CsRbMg3SiAs4 (space group P2), +1.5% shear strain between [010] and [100] by DFT (PBEsol) (remark: without LO-TO splitting) => highest-frequency Γ mode without LO–TO splitting 371 cm⁻¹
LaCdO2Br (space group I4mm) by DFT (PBEsol) => cell volume per atom 20.9 Å^3/atom
HfZnIn2 (space group P4/mmm) by rMS-RPBEl => cell volume per atom 19.8 Å^3/atom
LuCuOTe (space group P4/nmm) by LDA+U => cell volume per atom 17.0 Å^3/atom
Ba5Mg (space group P-62m) by DFT (PBEsol) => electronic density of states near the Fermi level (within about 0.2 eV) 1.338 states/eV per atom, G_VRH 4.70 GPa, Young's modulus (Voigt–Reuss–Hill average) 12.10 GPa, elastic stiffness coefficient c11 16.86 GPa, elastic stiffness coefficient c12 10.31 GPa, elastic stiffness coefficient c13 2.46 GPa
Na2Te (space group P4/nmm) by SevenNet-l3i5 (machine-learned potential) => cell volume per atom 30.4 Å^3/atom; vs measured: Na2Te (Fm-3m): volume = 32.60 Å³/atom (diffraction)
In5GaAs2Sb4 (space group P3m1) by SG4 => G_VRH 21.66 GPa, Young's modulus (Voigt–Reuss–Hill average) 56.33 GPa, elastic stiffness coefficient c11 79.60 GPa, elastic stiffness coefficient c12 31.45 GPa, elastic stiffness coefficient c13 27.91 GPa, elastic stiffness coefficient c33 90.10 GPa
CaAg2S2 (space group I4/mmm) by DFT (PBEsol) (remark: doubtful) => average ε∞ 10.18, direction-averaged n(0) 3.191